First-principles data

1. BiTi3 (R-3c): GGA-PBEsol formation energy -0.18 eV per atom
2. Cl2Zn (Pna21): HSE06+D3 formation energy -1.35 eV per atom; vs lab value: formation enthalpy -1.434 eV per atom (at 298 K)
3. tetragonal BMn2: r²SCAN formation energy -0.27 eV per atom; vs lab value: formation enthalpy -91.6 kJ/mol (tetragonal, 298 K)
4. GaNY3 (Pm-3m): r²SCAN formation energy -1.12 eV per atom
5. F2H4MgSr2 (I4/mmm): r²SCAN formation energy -1.59 eV per atom
6. Na3O12V5 (Ia-3d): r²SCAN+U formation energy -2.46 eV per atom
7. KPrSe2SnTe (P3m1): r²SCAN+rVV10 formation energy -1.40 eV per atom
8. MgO3Zn2 (Cmc21): r²SCAN formation energy -2.05 eV per atom
9. Ni3Te4 (R-3m): r²SCAN+rVV10 formation energy -0.19 eV per atom
10. LiAlO2 (I-42d): r²SCAN formation energy -2.94 eV per atom; vs lab value: LiAlO2 (phase not stated): formation enthalpy -1190 kJ/mol (298 K)
11. NNbO3Zr (P21/c): HSE formation energy -2.68 eV per atom
12. HfN3Ta (Pnma): HSE06+D3 formation energy -1.45 eV per atom
13. As2Cd (I4122): r²SCAN+rVV10 formation energy -0.13 eV per atom; vs lab value: formation enthalpy -4.2 kcal/mol, or -0.0607 eV/atom (298 K)
14. Co4CuO5 (P-1): r²SCAN+U+rVV10 formation energy -1.11 eV per atom
15. rutile GeO2: B3LYP formation energy -1.64 eV per atom; vs lab value: formation enthalpy -580.1 kJ/mol (298.15 K)
16. Ca3Mg6Si5 (P4mm): r²SCAN formation energy -0.36 eV per atom
17. B4CaFe (Pbam): r²SCAN formation energy -0.35 eV per atom
18. LiBi2VO6 (R3): r²SCAN formation energy -1.89 eV per atom
19. Ti2V2W2Zn (I4/mmm): r²SCAN formation energy -0.08 eV per atom
20. ScPdZn (Cmcm): r²SCAN formation energy -0.74 eV per atom
21. ordered ZnI2.5Cl0.5 (P21/m): r²SCANh formation energy -0.68 eV per atom
22. NiTc9 (Amm2): r²SCAN formation energy -0.02 eV per atom
23. CoN2P (Fdd2): r²SCAN formation energy -0.19 eV per atom
24. Be4H21Si11 (P-1): r²SCAN formation energy 0.01 eV per atom